PET-OMAD-S (machine-learned potential) predicts that tetragonal Ca2MgNBi (P4/mmm) has a lowest zone-center optical phonon frequency (negative if imaginary) of 70.31 1/cm.
rVV10 gives orthorhombic RuNO2F6 (Cmmm) (at 1.5 GPa) (remark: doubtful: it relaxed to a cell whose proportions differ from the given one's by over 8%) a lowest zone-center optical phonon frequency (negative if imaginary) of -26.50 1/cm.
PBEsol+U predicts that rhombohedral MgZn4SSe4 (R3m) has an effective mass of electrons of 0.13 m_0.
DFT-HSE06 predicts that Sr2CdSi (Amm2) has an aggregate shear-wave velocity VS of 2.283 km/s and a θD from elastic constants of 236.6 K.
PET-MAD-S 1.6+D3(BJ) (machine-learned potential) predicts that rhombohedral stannic sulfide (R-3m) (ε_biax = +0.8% in the (0001) plane) (remark: without LO-TO splitting) has a top zone-centre optical mode of 365 1/cm. Experimentally, unstrained SnS2 (P-3m1) has a highest zone-centre phonon of 339 cm⁻¹ (single crystal, room-temperature far-infrared reflectivity).
DFT-PBEsol gives trigonal ZrTi2Os3 (P-3m1) a longitudinal wave speed cL in a polycrystal of 5.499 km/s, an aggregate shear-wave velocity VS of 2.994 km/s and a θD from elastic constants of 400.4 K.
DFT-r2SCAN gives hexagonal Zr4AlC2As (P-6m2) an E_form of -1.0 eV per atom.
DFT-r2SCAN predicts that rhombohedral KHSe (R3m) has an atomic volume of 26 Å3/atom.
DFT-r2SCAN gives rhombohedral Ti6WO12 (R-3) an atomic volume of 10 Å3/atom.
DFT-HSE06 predicts that monoclinic MgB2SeS3 (Cm) (ε_biax = +0.75% in the (100) plane) has a lattice parameter a of 9.780 Å, a lattice constant b of 5.304 Å, a c lattice constant of 6.911 Å, a mass density of 2.835 g/cc, a mean nearest-neighbor separation of 2.035 Å and a distance from magnesium to the closest atom in its first coordination shell of 2.553 Å.
r2SCAN+rVV10 predicts that trigonal LaInCN2O2 (P3m1) has an E_form of -1.5 eV per atom.
MS-PBEl gives orthorhombic RhAsO4 (Cmmm) an atomic volume of 10 Å3/atom.